Compound & Symmetry & System & Theory & Remark & Result & experiment \\
\hline
Hg3Zn3TeS2Se3 & P31m & - & DFT-PBE & - & E$_{form}$ -0.40 eV atom⁻¹ & - \\
gray antimony (Sb) & - & -0.75% uniaxial strain along [1-100] & SevenNet-l3i5 (machine-learned potential) & without LO-TO splitting & top zone-centre optical mode 151 1/cm & unstrained Sb (R-3m): highest zone-centre phonon 150.8 cm⁻¹ (single crystal, 290 K, femtosecond pump-probe reflectivity) \\